Q: What does HSE06 give for La5Ge3 in P63/mcm?
A: The magnetization M is 0.0 μB per atom.

Q: What does revPBE give for CrF2 in P21/c (remark: in its own antiferromagnetic order)?
A: The magnetization M is 0.0 μB per atom.

Q: What does r²SCANh give for Sc5Pb3 in P63/mcm?
A: The magnetization M is 0.0 μB per atom.

Task: estimate the optB86b-vdW result for rock-salt NbC in Fm-3m.
Answer: magnetization M 0.0 μB per atom

Task: estimate the PBEsol result for hexagonal Fe2P (remark: in its own antiferromagnetic order).
Answer: magnetization M 0.0 μB per atom
In experiments on it, the saturation moment per atom is 0.98 μB (single crystal, 4.2 K, magnetization along the principal axes).

Q: What does PBE give for Fe3Al2Si4 in Cmcm?
A: The magnetization M is 0.0 μB per atom.

Task: estimate the RPBE result for green phase BaGd2CuO5 (remark: in its own antiferromagnetic order).
Answer: magnetization M 0.0 μB per atom

Task: estimate the PBEsol result for A15 Nb3Au.
Answer: magnetization M 0.0 μB per atom